| crystal | space group | case | theory | remark | result | experiment |
|---|---|---|---|---|---|---|
| O₁₉Ta₇Y | P6̄c2 | +1.5% equibiaxial strain in (0001), other strain components zero | HSE06 | - | calculated E_gap 4.72 eV | - |
| B₂Co₃Sm | P6/mmm | - | PBEsol | - | V/N 10.6 Å³ per atom | volume = 11.29 Å³/atom (diffraction) |
| AsU | Pm3̄m | - | PBEsol | - | DOS near EF (about ±0.2 eV) 2.371 states/eV per atom; mean Fermi velocity ⟨vF⟩ 1.381 10⁵ m/s; DOS spin polarization near EF 81.23 %; Voigt–Reuss–Hill shear modulus 32.22 GPa; VRH Young's modulus 88.22 GPa; elastic stiffness coefficient c11 181.6 GPa | - |
| Co3PdTe8 | C2/m | - | HSE06 | - | DOS near EF (about ±0.4 eV) 0.303 states/eV per atom | - |
| TaCu6Al5 | Cmmm | +1.6% biaxial strain in the (001) plane | optB86b-vdW | - | calculated E_gap 0.00 eV | - |
| CaK₂MnO₈V₂ | P3̄m1 | - | HSE06 | - | largest on-site spin moment 4.571 Bohr magnetons | - |
| MgSe₂ | P3̄m1 | - | LDA | doubtful | DOS near EF (about ±0.2 eV) 0.643 states/eV per atom | - |
| GaO₂SbSe | P4mm | +1.5% equibiaxial strain in (001), other strain components zero | HSE06+BSE | - | median photon energy of the optical transitions 4.538 eV | - |
| HfZr3Si8 | P-1 | - | LDA | doubtful: it includes the strain energy of another functional's geometry | energy relative to the ordered Cm structure 0.136 meV/atom | - |
| Cd4Hg2SeTe5 | Cm | - | MACE-MPA-0 (machine-learned potential) | - | E_f -0.40 eV/atom | - |
| SiTi₂ | I4/mcm | - | PET-OMat-S (machine-learned potential) | - | V/N 15.6 Å³ per atom | - |
| NiPdPt₂Sc₄ | R3̄m | - | MACE-MPA-0 (machine-learned potential) | - | E_f -0.99 eV/atom | - |
| AgF₆Na₂Tl | R3 | -2% (112̄0) biaxial strain | PBEsol | - | strain energy 2.121 meV/atom; mean in-plane normal stress in the tension-positive convention -0.970 GPa | - |
| Al₇As₃Bi₂P₂ | R3m | - | HSE06 | - | calculated E_gap 0.28 eV | - |
| I₆In₂LaNa | R3 | [0001] axis strained by -4.5%, remaining dimensions unchanged | SCAN | - | directionally averaged hole effective mass (harmonic mean) 1.553 m_e | - |
| Co₂MoNi₃ | P6̄m2 | - | PBEsol | - | V/N 11.4 Å³ per atom | - |